{"compound": "AgCu2Pd", "space_group": "P4/mmm", "method": "HSE06", "density of states within about 0.2 eV of the Fermi level [states/eV per atom]": 0.206}
{"compound": "4H-Ge", "system": "+1.2% biaxial strain parallel to (11-20)", "expt.": "unstrained Ge (Fd-3m): volume = 22.63 Å³/atom (298 K, diffraction)", "method": "PBEsol", "volume [Å³/atom]": 23}
{"compound": "CdNiRhSn", "space_group": "F-43m", "method": "rSCAN", "calculated band gap [eV]": 0.0}
{"compound": "Ti2Ta3", "space_group": "R-3m", "method": "PBEsol", "lowest optical phonon at the zone centre (negative if imaginary) [cm⁻¹]": 79.39}
{"compound": "Ta2VW", "space_group": "P4/mmm", "method": "rMS-RPBEl", "density of states within about 0.2 eV of the Fermi level [states/eV per atom]": 1.226, "mean Fermi velocity [10⁵ m/s]": 4.855}
{"compound": "Ga4CO4", "space_group": "I-4", "method": "r2SCAN", "volume [Å³/atom]": 13}
{"compound": "WTe2", "space_group": "R3m", "expt.": "WTe2 (1T', 6-layer polytype): band gap = 0.06 eV (quantum spin Hall monolayer on bilayer graphene/6H-SiC, ARPES)", "method": "optPBE-vdW", "calculated band gap [eV]": 1.0}
{"compound": "Rh3SbZn2", "space_group": "P-3m1", "system": "uniaxial strain ∥ [11-20]: +3%", "method": "HSE06", "density of states within about 0.2 eV of the Fermi level [states/eV per atom]": 0.346, "uniaxial stress, positive in tension [GPa]": 6.291}
{"compound": "AsMoSb", "space_group": "Cmc2_1", "method": "PET-MAD-S 1.6 (machine-learned potential)", "formation energy [eV/atom]": 0.0}
{"compound": "Al2KRbS4", "space_group": "Pm", "method": "r²SCAN+D3(BJ)", "remark": "doubtful: it relaxed to a cell whose proportions differ from the given one's by over 8%", "volume [Å³/atom]": 28}
{"compound": "Ag2CuSbSe4", "space_group": "I-42m", "method": "PET-MAD-S 1.6 (machine-learned potential)", "formation energy [eV/atom]": -0.2}
{"compound": "NiPd3Si8", "space_group": "Pm-3m", "method": "HSE06", "remark": "doubtful", "density of states within about 0.4 eV of the Fermi level [states/eV per atom]": 0.239}
{"compound": "Sr2SH2", "space_group": "I4/mmm", "method": "N12", "volume [Å³/atom]": 18}
{"compound": "BaBiCaF", "space_group": "P4/nmm", "method": "PBEsol+D3", "formation energy [eV/atom]": -2.2}
{"compound": "SC16 GaAs", "space_group": "Pa-3", "system": "+1.5% biaxial strain in the (111) plane", "expt.": "unstrained GaAs (F-43m): highest zone-centre phonon = 267.5 cm⁻¹ (zone-centre TO phonon)", "method": "bond-order (force field)", "remark": "without LO-TO splitting", "highest zone-center phonon [cm-1]": 311}
{"compound": "Sc3PtZn2", "space_group": "P-3m1", "method": "r2SCAN", "lattice constant a [Å]": 4.671, "lattice constant c [Å]": 5.734, "density [g/cm³]": 7.061, "mean distance to the nearest neighbour [Å]": 2.832}
{"compound": "S6Sn2Ti", "space_group": "C2/m", "system": "using the Sn2TiSe6 cell parameters", "method": "rVV10", "mean distance to the nearest neighbour [Å]": 2.587, "mean distance from the S site to its 3 nearest neighbours [Å]": 2.629}
{"compound": "Cl6CsMoNa", "space_group": "P312", "system": "-1.2% biaxial strain parallel to (0001)", "method": "HSE06", "largest spin moment on one atom [μB]": 1.710}
{"compound": "Pt2RhTa3", "space_group": "P4/mmm", "method": "TM", "volume [Å³/atom]": 16}
{"compound": "O2Si", "space_group": "Ama2", "expt.": "O2Si (P3121): volume = 12.58 Å³/atom (diffraction)", "method": "SOGGA", "volume [Å³/atom]": 15}
{"compound": "rhombohedral Sb", "system": "-3% biaxial strain parallel to (10-10)", "method": "HSE12s", "density of states within about 0.2 eV of the Fermi level [states/eV per atom]": 0.067, "energy relative to the unstrained cell [meV/atom]": 9.806, "mean in-plane stress, positive in tension [GPa]": -1.731}
{"compound": "CdCl6NaSc", "space_group": "P3", "method": "r2SCAN", "remark": "without LO-TO splitting", "highest zone-center phonon [cm-1]": 300}
{"compound": "Au2InPdSb", "space_group": "P3m1", "system": "using the PdNi2InSb cell parameters", "method": "HSE06", "remark": "without LO-TO splitting", "highest zone-center phonon [cm-1]": 260}
{"compound": "CdIn4P4Se", "space_group": "R3m", "method": "r2SCAN", "remark": "without LO-TO splitting", "highest zone-center phonon [cm-1]": 327}